Simulation summary

formula & space group & case & experiment & functional & remark & result \\
\hline
ScTaInC & P3m1 & P3m1 order with 17% unlike pairs & - & GGA-PBEsol & - & D(E) averaged from about 0.4 eV below to about 0.4 eV above E_F 0.377 states/eV per atom; energy relative to the ordered P-6m2 structure 42.27 meV per atom \\
Nb3ZrO8 & I-42m & +0.75% biaxial strain in the (110) plane & - & GGA-PBE & doubtful: the cells may differ in a second way, such as a distortion that only some of them made, so their differences needn't come from the stated change & D(E) averaged from about 0.4 eV below to about 0.4 eV above E_F 0.678 states/eV per atom \\
WTaS2Se2 & P3m1 & - & - & PBE+D3(BJ) & - & D(E) averaged from about 0.4 eV below to about 0.4 eV above E_F 0.345 states/eV per atom \\
Nb4AsP3 & Pmm2 & - & - & GGA-PBEsol & - & D(E) averaged from about 0.4 eV below to about 0.4 eV above E_F 0.255 states/eV per atom \\
CaMn2Pb2 & I4/mmm & spins alternating (110) planes & - & LDA (VWN) & - & D(E) averaged from about 0.4 eV below to about 0.4 eV above E_F 0.796 states/eV per atom; highest spin magnetic moment among all atomic sites 3.642 Bohr magnetons \\
AuCuSn2 & P3m1 & - & - & GGA-PBEsol & - & D(E) averaged from about 0.4 eV below to about 0.4 eV above E_F 0.352 states/eV per atom \\
TiV3Co4Si4 & Pm & - & - & LDA & - & D(E) averaged from about 0.4 eV below to about 0.4 eV above E_F 0.767 states/eV per atom \\
WTi2SnS8 & C2/m & +2% uniaxial strain along [001], other dimensions held & - & GGA-PBE & - & D(E) averaged from about 0.4 eV below to about 0.4 eV above E_F 0.386 states/eV per atom; strain energy per atom 1.542 meV per atom; axial stress under uniaxial loading (tensile positive) 1.413 GPa \\
orthorhombic dimolybdenum carbide & - & +3% biaxial strain in the (001) plane, other dimensions held & - & GGA-PBE & - & D(E) averaged from about 0.4 eV below to about 0.4 eV above E_F 0.626 states/eV per atom; strain energy per atom 42.55 meV per atom; mean in-plane stress (negative in compression) 17.29 GPa \\
CuAl2-type chromium diantimonide & - & spins alternating (100) planes & CrSb2 (marcasite, Pnnm): ordered moment = 1.94 μB (for Cr, neutron diffraction) & revTPSS & - & D(E) averaged from about 0.4 eV below to about 0.4 eV above E_F 0.755 states/eV per atom; highest spin magnetic moment among all atomic sites 2.059 Bohr magnetons \\
Zr6GaAl5 & C2/m & - & - & GGA-PBEsol & - & D(E) averaged from about 0.4 eV below to about 0.4 eV above E_F 0.706 states/eV per atom \\
CoPtNi4Cu2 & P3m1 & at 5 GPa & - & GGA-PBEsol & - & D(E) averaged from about 0.4 eV below to about 0.4 eV above E_F 1.203 states/eV per atom; spin polarization near the Fermi level -60.02 %; highest spin magnetic moment among all atomic sites 1.690 Bohr magnetons \\